{"formula": "orthorhombic Mn2FeNi9", "sg": "Cmmm, #65", "xc": "PBEsol", "cell length a [Å]": 4.948, "unit-cell edge length b [Å]": 14.86, "unit cell dimension c [Å]": 3.507, "D_calc [g/cc]": 8.941, "⟨dNN⟩ [Å]": 2.460, "minimum distance from Ni to its nearest neighbors [Å]": 2.446}
{"formula": "hexagonal rubidium graphite", "sg": "P6/mmm, #191", "xc": "PBE+D3", "bulk modulus K [GPa]": 93}
{"formula": "hexagonal LaRu2Zn", "sg": "P63/mmc, #194", "xc": "PBEsol", "atomic volume [Å3/atom]": 17.6}
{"formula": "hexagonal HfCo3C2", "sg": "P6/mmm, #191", "xc": "MACE-MPA-0 (machine-learned potential)", "lowest zone-center optical phonon frequency (negative if imaginary) [cm-1]": 81.36}
{"formula": "carbon", "case": "two-dimensional crystal, -2% in-plane uniaxial strain perpendicular to the shortest lattice vector", "xc": "GFN1-xTB (tight binding)", "lowest zone-center optical phonon frequency (negative if imaginary) [cm-1]": 758.0}
{"formula": "Fe6SnAs", "sg": "P-6m2", "xc": "PBE", "total magnetic moment per atom [Bohr magnetons per atom]": 1.79}
{"formula": "rhombohedral Li3Zr2Ir3B", "sg": "R3m, #160", "case": "-2.25% strain along [0001], no Poisson relaxation", "xc": "PBEsol", "density of states within about 0.2 eV of the Fermi energy [states/eV per atom]": 0.570, "E(ε) − E(0) [meV per atom]": 5.834, "uniaxial stress (+ tensile, − compressive) [GPa]": -5.857}
{"formula": "hexagonal LaNi3B2", "sg": "P6/mmm, #191", "case": "fixed LaRh3B2 cell", "xc": "r2SCAN", "density of states within about 0.2 eV of the Fermi energy [states/eV per atom]": 0.736, "near-EF spin polarization [%]": -1.17, "highest spin moment of any atom [μB]": 0.107}
{"formula": "orthorhombic V2GeO4F2", "sg": "Pnma, #62", "case": "+1% (100) biaxial strain", "xc": "PBEsol", "highest spin moment of any atom [μB]": 1.459, "E(ε) − E(0) [meV per atom]": 1.010, "mean in-plane stress (negative in compression) [GPa]": 1.384}
{"formula": "rhombohedral ordered Mg0.5Zn0.5Ga0.5Al1.5O4", "sg": "R3m, #160", "case": "+0.8% (0001) biaxial strain", "xc": "PBEsol", "E(ε) − E(0) [meV per atom]": 1.389, "mean in-plane stress (negative in compression) [GPa]": 3.146}
{"formula": "hexagonal gallium phosphide", "case": "uniaxial strain ∥ [11-20]: -1%", "xc": "PBEsol", "remark": "without LO-TO splitting", "highest phonon wavenumber at q = 0 (without LO–TO splitting) [cm-1]": 368, "measured": "unstrained GaP (F-43m): highest zone-centre phonon = 364.8 cm⁻¹ (far-infrared ellipsometry)"}
{"formula": "cubic perovskite potassium tin iodide", "case": "under 6 GPa pressure", "xc": "r2SCAN", "remark": "doubtful: the k-mesh, or the interpolation on it, may be too coarse; without LO-TO splitting", "highest phonon wavenumber at q = 0 (without LO–TO splitting) [cm-1]": 137}
{"formula": "orthorhombic FeNiB2", "sg": "Amm2, #38", "case": "(001) in-plane biaxial strain of -1.5%, no out-of-plane cell relaxation", "xc": "MACE-MPA-0 (machine-learned potential)", "E(ε) − E(0) [meV per atom]": 6.090, "mean in-plane stress (negative in compression) [GPa]": -8.741}
{"formula": "trigonal In2CO", "sg": "P3m1, #156", "xc": "SevenNet-l3i5 (machine-learned potential)", "remark": "without LO-TO splitting", "highest phonon wavenumber at q = 0 (without LO–TO splitting) [cm-1]": 594}
{"formula": "tetragonal YNi2B2Ge", "sg": "I4/mmm, #139", "xc": "PBEsol", "atomic volume [Å3/atom]": 12.9}
{"formula": "tetragonal Ca2MnCoO6", "sg": "P4/mmm, #123", "xc": "PBEsol", "heat of formation [eV per atom]": -2.06}
{"formula": "orthorhombic HgB2CSn", "sg": "Pmn21, #31", "xc": "PBEsol", "remark": "doubtful", "unit-cell edge length b [Å]": 11.30}
{"formula": "calcite-type iron borate", "sg": "R-3c, #167", "xc": "PBEsol", "remark": "not the ground state; doubtful", "unit cell dimension c [Å]": 14.37, "measured": "a = 4.626, c = 14.493 Å (rhombohedral calcite structure, single crystal)"}
{"formula": "tetragonal Sr2PtTeO6", "sg": "I4/m, #87", "xc": "PET-OMat-S (machine-learned potential)", "remark": "without LO-TO splitting", "highest phonon wavenumber at q = 0 (without LO–TO splitting) [cm-1]": 537}
{"formula": "orthorhombic WRe", "sg": "Cmmm, #65", "case": "under 16 GPa pressure", "xc": "EAM (force field)", "atomic volume [Å3/atom]": 14.3}
{"formula": "hexagonal Zr3Ge3N8", "sg": "P-6, #174", "xc": "PET-OMAD-S+D3(BJ) (machine-learned potential)", "atomic volume [Å3/atom]": 14.3}
{"formula": "YZr2Co9", "sg": "R3m", "xc": "PBE", "total magnetic moment per atom [Bohr magnetons per atom]": 0.77}
{"formula": "ScInGa2O6", "sg": "Cm", "case": "+3% biaxial strain in the (001) plane, other dimensions held", "xc": "PBE", "me* [m₀]": 0.29}
{"formula": "tetragonal Ba2TiSnO6", "sg": "P4/mmm, #123", "xc": "LDA", "remark": "doubtful", "hole eff. mass (directional harmonic avg.) [m₀]": 1.124}
{"formula": "BiAsSe2Te", "case": "two-dimensional crystal", "xc": "SCAN", "calculated VBM–CBM gap [eV]": 1.09}
{"formula": "trigonal Pt2Si3", "sg": "P-3m1, #164", "xc": "SevenNet-l3i5 (machine-learned potential)", "remark": "without LO-TO splitting", "highest phonon wavenumber at q = 0 (without LO–TO splitting) [cm-1]": 314}
{"formula": "Bi2Te3", "sg": "R-3m", "case": "at 4.5 GPa", "xc": "SevenNet-0+D3(BJ) (machine-learned potential)", "bulk modulus K [GPa]": 69, "measured": "Bi2Te3 (R-3m): bulk modulus = 28.1 GPa (powder, equation-of-state fit below 3.2 GPa)"}
{"formula": "rhombohedral InBiC3N6", "sg": "R3c, #161", "xc": "PBE", "calculated VBM–CBM gap [eV]": 2.66}
{"formula": "KScSn2O6", "sg": "Pmm2", "case": "-0.75% biaxial strain in the (010) plane", "xc": "PBE", "me* [m₀]": 0.29}
{"formula": "hexagonal AgBSi", "sg": "P63/mmc, #194", "xc": "MACE-MPA-0 (machine-learned potential)", "remark": "doubtful: it relaxed to a cell whose proportions differ from the given one's by over 8%", "atomic volume [Å3/atom]": 14.2}
{"formula": "monoclinic carbon dioxide", "sg": "C2/c, #15", "xc": "PBEsol", "me* [m₀]": 0.96}
{"formula": "GeBiSbTe4", "case": "two-dimensional crystal, +2% in-plane uniaxial strain perpendicular to the shortest lattice vector", "xc": "PBEsol", "remark": "doubtful", "EA [eV]": 5.10}